- cubic inverse perovskite Ca$_{3}$GeO: DFT-HSE06 volume 21 A^3/atom; vs experiment: volume 21.14 Å³/atom (diffraction)
- HfZrGa$_{6}$ [P4/mmm]: DFT-PBEsol density of states within about 0.4 eV of the Fermi energy 0.393 states/eV per atom
- MgLa2Rh3Ge4 [P-4m2], neutral Rh vacancy (5-fold site), 30-atom cell: HISS density of states within about 0.4 eV of the Fermi energy 0.431 states/eV per atom
- MnAl$_{5}$ [P-62m], neutral interstitial oxygen ($\mathrm{O_{i}}$), 36-atom cell: DFT-r2SCAN (remark: doubtful: the moment doesn't fit the electron count, so bands are partly filled on this k-mesh) calculated ε(lowest unoccupied) − ε(highest occupied) 0.000 eV
- MnNi$_{3}$Ga [C2/c]: DFT-PBEsol wavenumber of the lowest-lying optical phonon at the Brillouin zone centre (negative if imaginary) 102.8 1/cm
- Ba$_{2}$Pd$_{4}$ZnAs$_{3}$ [P-4m2], gold incorporated on the palladium sublattice ($\mathrm{Au_{Pd}}$) (site 2 of 3), 1 in 16: DFT-HSE06 ΔE$_{sub}$ 0.6 eV
- Ti2VSn [P4/mmm]: DFT-PBEsol volume 16 A^3/atom
- K$_{2}$NaCdF$_{6}$ [I4/m]: PET-MAD-S 1.6 (machine-learned potential) (remark: without LO-TO splitting) highest phonon wavenumber at q = 0 (without LO–TO splitting) 457 1/cm
- GeSi$_{3}$C [R-3m]: PET-OMat-S (machine-learned potential) arithmetic mean of the Voigt and Reuss shear moduli 60.12 GPa, VRH Young's modulus 146.8 GPa, c$_{11}$ 156.6 GPa, c$_{12}$ 32.94 GPa, c$_{13}$ 49.58 GPa, c$_{33}$ 227.8 GPa
- NbAu$_{2}$ [P6/mmm], titanium incorporated on the niobium sublattice ($\mathrm{Ti_{Nb}}$), 1 in 9: DFT-HSE06 density of states within about 0.4 eV of the Fermi energy 0.266 states/eV per atom
- ZnMoO$_{4}$ [P2/c], selenium incorporated on the zinc sublattice ($\mathrm{Se_{Zn}}$), 1 in 4: DFT-HSE06 (remark: doubtful: two programs disagree under PBEsol) calculated largest gap near E$_{F}$ 1.956 eV, calculated ε(lowest unoccupied) − ε(highest occupied) 1.956 eV, maximum spin magnetic moment on a single atom 0.499 Bohr magnetons; vs experiment: undoped ZnMoO4 (P2/c): band gap 3.17 eV (powder, diffuse reflectance)
- Ca$_{2}$Pd$_{3}$AuSi$_{4}$ [P-4m2], neutral missing palladium atom ($\mathrm{v_{Pd}}$) (site 1 of 3), 40-atom cell: DFT-r2SCAN average outward breathing displacement of the defect's nearest neighbours -0.045 Å, maximum host-atom displacement 0.059 Å
- HfTaVSi6 [P2], As substituting for Si (next to 1 Hf, 5 Si, 1 Ta and 3 V), 1 in 24: WC density of states within about 0.4 eV of the Fermi energy 0.304 states/eV per atom
- (100)-oriented BaBiS$_{2}$F surface [P4/nmm], 4.2 Å film: DFT (LDA) ionization potential 5.9 eV
- (101)-oriented FeBi$_{2}$ surface [I4/mcm], 6.5 Å film: HSE12 (remark: doubtful: the result may have an error that comes from the set-up or the analysis) maximum spin magnetic moment on a single atom 3.312 Bohr magnetons
- In$_{2}$CuGa [P4/mmm]: DFT-PBEsol (remark: doubtful: the cell and its end members may not have kept one structure) enthalpy of mixing ΔH$_{mix}$ from the Pm-3m end members In$_{3}$Ga and Cu$_{3}$Ga 177.8 meV/atom
- (110)-oriented Ir$_{2}$ZnAl surface [Fm-3m], 12.7 Å film: DFT-r2SCAN calculated bandgap energy 0.0 eV
- AsSe$_{2}$ [C2/m], 2D form, 3 layers: r2SCAN+D3(BJ) hole effective mass (harmonic mean over directions) 0.285 m₀
- LaYFe2CGe2 [Cm], (010) surface, 6.0 Å film: DFT-PBEsol average nearest-neighbor distance 2.149 Å, extent of the slab's atomic coordinates along the surface normal 4.212 Å, smallest interatomic separation 1.731 Å
- (001)-oriented Y$_{2}$Ge$_{3}$ surface [Immm], 8.3 Å film: optB88-vdW calculated bandgap energy 0.0 eV
- PrSF [P4/nmm]: DFT-PBEsol magnetic moment 0.7 μB per atom
- (100)-oriented NaCd$_{2}$InS$_{4}$ surface [I-42m], 9.0 Å film: DFT-r2SCAN ionization potential 6.0 eV
- Sr$_{5}$CaZn$_{6}$ [Cmmm]: DFT-PBEsol wavenumber of the lowest-lying optical phonon at the Brillouin zone centre (negative if imaginary) 43.95 1/cm
- FeSi2 [P4/mmm], Na substituting for Fe, 25% Na: vdW-DF-cx density of states within about 0.4 eV of the Fermi energy 0.408 states/eV per atom, near-E$_{F}$ spin polarization 13.64 %, net spin magnetic moment per cell 2.014 Bohr magnetons, maximum spin magnetic moment on a single atom 0.893 Bohr magnetons
- BaPdAg2In4 [R-3m], (10-10) surface, 5.4 Å film: DFT-r2SCAN calculated bandgap energy 0.0 eV
- (10-10)-oriented BaPd$_{2}$Au surface [R-3m], 8.0 Å film: DFT-PBEsol density of states within about 0.2 eV of the Fermi energy 0.472 states/eV per atom
- CoSb2-type IrN$_{2}$, beryllium incorporated on the nitrogen sublattice ($\mathrm{Be_{N}}$) (site 1 of 2), 1 in 24: DFT-HSE06 calculated largest gap near E$_{F}$ 0.792 eV, calculated ε(lowest unoccupied) − ε(highest occupied) 0.000 eV
- MgScAg2F7 [Imm2], O substituting for F (site 1 of 6), 1 in 28: DFT-PBEsol ΔE$_{sub}$ 3.2 eV
- Hf$_{6}$GeAs$_{2}$ [P-62m]: DFT-PBEsol wavenumber of the lowest-lying optical phonon at the Brillouin zone centre (negative if imaginary) 76.55 1/cm
- AsTe$_{2}$ [P-3m1]: PBEsol+D3(BJ) (remark: doubtful: it includes the strain energy of another functional's geometry) formation energy 0.0 eV per atom
- (110)-oriented Ti$_{3}$Ru$_{2}$Cu surface [P4/mmm], 8.6 Å film: vdW-DF3-opt2 density of states within about 0.2 eV of the Fermi energy 0.965 states/eV per atom
- SnGe$_{8}$Si$_{3}$ [Pm]: Hartree-Fock+SOC calculated largest gap near E$_{F}$ 5.827 eV, calculated ε(lowest unoccupied) − ε(highest occupied) 5.827 eV